First-principles data

[DFT-LDA] GaAuLaMg (space group #216): formation energy per atom = -0.61 eV/atom
[r²SCAN-L] ScSb3Se4S2 (space group Pm) (remark: doubtful: it includes the strain energy of another functional's geometry): formation energy per atom = -0.69 eV/atom
[HSE06 hybrid DFT] BiLi2KS4 (space group #121): formation energy per atom = -0.82 eV/atom
[HSE06 hybrid DFT] RhIrNb6 (space group #200) (remark: doubtful: it includes the strain energy of another functional's geometry): formation energy per atom = -0.50 eV/atom
[HSE06 hybrid DFT] Na2S5 (space group C2/m): formation energy per atom = -0.41 eV/atom; vs measured: Na2S5 (Pnma): formation enthalpy -410 kJ/mol (powder, 298.15 K, experimental value quoted from the National Bureau of Standards tables)
[DFT-LDA] AuCu2Ir6Ta3 (space group #71) (remark: doubtful: it includes the strain energy of another functional's geometry): formation energy per atom = -0.39 eV/atom
[HSE06 hybrid DFT] GaCuPdHf (space group #216) (remark: doubtful: it includes the strain energy of another functional's geometry): formation energy per atom = -0.61 eV/atom
[r2SCAN meta-GGA] ordered BeCd0.5Zn0.5S2 (space group #156): formation energy per atom = -0.96 eV/atom